DFT results

[WC] MgYIn2O [P4/mmm, no. 123]: calculated band gap = 0.00 eV
[AM05] SnSiO4 [P222_1, no. 17]: hole mass (harmonic mean over directions) = 2.663 m_e
[r2SCAN meta-GGA] LiNbPtZn [F-43m, no. 216]: mean lattice thermal conductivity at 300 K = 15.60 W/(m K), mean lattice thermal conductivity at 300 K with a single isotope of each element = 16.39 W/(m K)
[vdW-DF-C09] Sn2Se3S [Fmm2, no. 42] (remark: without LO-TO splitting): highest zone-center phonon = 326 cm⁻¹
[PET-OMAD-S (machine-learned potential)] MgZn2Te3 [Imm2, no. 44]: volume = 29.7 Å³ per atom
[r2SCAN meta-GGA] FeC2N2S2 [C2/m], -0.75% uniaxial strain along [100] (remark: not the ground state): largest spin moment on one atom = 3.388 μB; vs measured: unstrained FeC2N2S2 (C2/m): ordered moment 4.95 μB (for Fe, 10 K, neutron powder diffraction)
[LAK] AlB2N3 [Imm2, no. 44], under biaxial strain of -1% in the (010) plane: volume = 7.2 Å³ per atom
[HSE06 hybrid DFT] NaIn3P2Te2 [P-4m2, no. 115], under biaxial strain of -3% in the (001) plane: lowest optical phonon at the zone centre (negative if imaginary) = 23.71 cm⁻¹
[LDA (VWN)] CaTiNbIr2 [I-4m2, no. 119]: density of states within about 0.2 eV of the Fermi level = 0.625 states/eV per atom
[r²SCAN+D3(BJ)] AgBS2 [C2/c], -1% biaxial strain in the (001) plane (remark: doubtful: it relaxed to a cell whose proportions differ from the given one's by over 8%): volume = 18.3 Å³ per atom
[M06-HF] NaAlPo2 [I4/mcm]: calculated band gap = 5.74 eV
[HSE12+SOC] HfNb2TaN4 [P3m1], on the lattice of HfNb2VN4: density of states within about 0.2 eV of the Fermi level = 0.132 states/eV per atom
[DFT (PBEsol)] AgCu2SbTe4 [I-42m, no. 121] (remark: without LO-TO splitting): highest zone-center phonon = 185 cm⁻¹
[HISS+SOC] Be2Ge2P3Sb [C2, no. 5]: calculated smallest direct gap = 1.640 eV, hole mass (harmonic mean over directions) = 0.221 m_e
[B3PW91] B2NP [I-42d, no. 122], under biaxial strain of -2.4% in the (001) plane: calculated smallest direct gap = 4.081 eV
[PBEsol+SOC] TaNb2Pd3 [P4/mmm, no. 123] (remark: doubtful: it includes the strain energy of another functional's geometry): formation energy = -0.31 eV per atom